Simulation summary

| crystal | symmetry | case | method | result | measured |
|---|---|---|---|---|---|
| Ag2Cu2Pt3 | #12 | - | SOGGA | theoretical band gap 0.00 eV | - |
| CH4N2Te | #62 | - | HSE06+D3 | theoretical smallest direct gap 3.746 eV | - |
| Au2Ca5 | #15 | - | optPBE-vdW | density of states within about 0.4 eV of the Fermi level 0.851 states/eV per atom | - |
| PbGe2Cl6 | C2/m | - | GGA-PBEsol | theoretical band gap 2.84 eV | - |
| CaF6Mo | #166 | - | GGA-PBEsol | net moment 0.25 μB/atom | - |
| Pd2PtTl | #123 | - | r²SCAN | bulk modulus 166 GPa | - |
| AuCuIn2Se2Te2 | #5 | - | GGA-PBEsol | theoretical band gap 0.00 eV | - |
| HfPRh | #62 | (001) in-plane biaxial strain of +3% | r2SCAN+SOC | volume 15.5 Å³/atom | - |
| S4Se2TiZr2 | #156 | +3% [11-20] uniaxial strain, lateral dimensions fixed | N12-SX | theoretical smallest direct gap 0.738 eV | - |
| AuBaScSe3 | #11 | - | GGA-PBEsol | theoretical band gap 0.18 eV | - |
| S2Se2Sn7Te3 | #166 | (0001) in-plane biaxial strain of +2.4% | HSE | theoretical band gap 0.00 eV | - |
| B12Zr | #225 | - | r²SCAN | density 3.634 g/cm³; mean distance to the nearest neighbour 1.762 Å; lattice constant a 7.392 Å; mean distance from the Zr site to its 24 nearest neighbours 2.745 Å | density = 3.63 g/cm³ (D2f (UB12 type), X-ray density), a = 7.388 Å |
| OSn | #87 | - | r2SCAN+rVV10 | volume 21.2 Å³/atom | OSn (P4/nmm): volume = 17.46 Å³/atom (diffraction) |
| CoGeMnRh | #216 | - | r2SCAN-L | energy of formation -0.34 eV/atom | - |
| C2H5AsO2 | #1 | under 4 GPa pressure | LDA | volume 8.3 Å³/atom | - |
| O3RbRu | #166 | fixed KRuO3 cell | HSE | theoretical band gap 0.00 eV | - |